Calculated properties

PBEsol+DMFT at 600 K with a fixed double counting run on Mn3Fe4 (I4/mmm) finished: magnetic ions' share of the states at the poorer edge of the gap by DMFT, taken as 0 if there is no gap or a wide band sets it = 0.00 %, mean lasting moment of the Mn atoms by DMFT = 3.08 μB
HSE06 run on Sr2OTe (P4/nmm) finished: volume = 27.2 Å³/atom
the RPA on formation and cohesion (on r2SCAN's orbitals) run on ordered Hf0.5Ti0.5NiH3 (Amm2) (remark: from hcp Ti) finished: formation energy by the RPA = -0.28 eV per atom
HSE06+D3 run on chalcopyrite AgAlSe2 (I-42d) finished: formation energy = -0.70 eV/atom
GW (G0W0 from HSE06) run on pyrite-type RuS2 (Pa-3) finished: calculated band gap = 1.39 eV [experimental value: band gap 1.4 eV]
HSE06 run on K2Ti(OH)6 (R-3) finished: calculated least direct gap = 5.40 eV
r2SCAN+rVV10 run on Sn2SeS (P21/m) finished: strength of the strongest infrared line = 457 km/mol per formula unit, strength per volume of all the infrared lines = 21.92 km/mol per Å³, share of the strongest infrared line in the strength of all = 20 %, highest vibration at Γ, without the longitudinal shift = 268 cm⁻¹
r²SCAN run on C15 YIr2 (Fd-3m) finished: volume = 17.9 Å³/atom [experimental value: volume 17.58 Å³/atom (diffraction)]
GW (G0W0 from r2SCAN) run on anti-bixbyite Mg3N2 finished: calculated band gap = 3.29 eV [experimental value: band gap 2.8 eV (anti-bixbyite)]
r2SCAN+rVV10 run on (1 0 0) PdPS surface (Pbcn) finished: ionization potential = 5.89 eV
r²SCAN run on ordered V3Sn0.5Si0.5 (Pm-3) finished: tensile strain at the peak stress = 20 %, ideal tensile strength along a cube axis = 23.7 GPa
r²SCAN run on YAlCO (R-3m) finished: shear modulus = 113 GPa, Young's modulus = 275 GPa
r²SCAN run on Nb5Cu4Si4 (I4/m) finished: shear modulus = 108 GPa, Young's modulus = 274 GPa
r²SCAN run on MoSi2-type FeAl2 (I4/mmm) finished: calculated band gap = 0.00 eV
r2SCAN+rVV10 run on (0 0 1) Ga2AlAsSe3 surface (Cm) finished: surface energy = 0.64 J/m2
r²SCAN run on ordered Hg0.25Zn0.75Te (Pmn21) finished: magnetic moment = 0.00 μB/atom
r²SCAN run on ZrMn6Ga2Sn4 (P6/mmm) finished: formation energy = -0.16 eV/atom
r²SCAN run on (1 0 -1) PtIn surface (C2/m) finished: surface energy = 1.19 J/m2
r²SCAN run on PbPr2Si2S8 (Cc) finished: volume = 24.5 Å³/atom
r2SCAN+D4 run on C2H6S2 (P21/c) finished: magnetic moment = 0.00 μB/atom
r2SCAN+rVV10 run on (1 0 2) CdSnSb2 surface (I-42d) finished: surface energy = 0.58 J/m2
r²SCAN run on W3Co3N (Fd-3m) finished: volume = 11.9 Å³/atom
diffusion Monte Carlo on cohesion (with LDA's fixed nodes, against r2SCAN+rVV10) run on NaC3H10P2O7N·H2O (P-1) finished: correction by diffusion Monte Carlo to the cohesive energy = -0.07 eV per atom
r²SCAN run on Ba3Ir2O7 (I4/mmm) finished: volume = 14.4 Å³/atom